Ba2OsBiO6 in R-3, at 1.5 GPa | DFT-HSE06 (remark: not the ground state) | computed energy gap: 2.2 eV
CsKPdCl4 in Pmmm, No. 47, -3% biaxial strain in the (001) plane | DFT-r2SCAN | strain energy: 5.627 meV per atom | direction-averaged in-plane stress σip (positive for tension): -0.953 GPa
ferroelectric LiNbO3, -1% biaxial strain in the (11-20) plane | DFT-HSE06 | computed Eg^dir: 5.141 eV | strain energy: 1.702 meV per atom | direction-averaged in-plane stress σip (positive for tension): -2.639 GPa [observed: unstrained LiNbO3 (R3c): smallest direct gap = 4.12 eV (optical absorption)]
Ba3ZnN2O in P4/mmm, No. 123 | DFT-HSE06 | atomic volume: 22 Å³/atom
RbK2NaBr4 in P2/m, No. 10, +1.5% biaxial strain in the (001) plane | DFT-r2SCAN (remark: without LO-TO splitting) | ω_max(Γ): 145 cm-1
Al2TeSe in P-6m2, No. 187 | rVV10 | atomic volume: 29 Å³/atom
CaSiTeO6 in P-6c2, No. 188, +4.5% uniaxial strain along [0001] | AM05 | strain energy: 9.789 meV per atom | applied uniaxial stress (σ > 0 for tension): 6.016 GPa
Ti2HfCN2 in I4/mmm | PET-OMAD-S (machine-learned potential) | K0: 256 GPa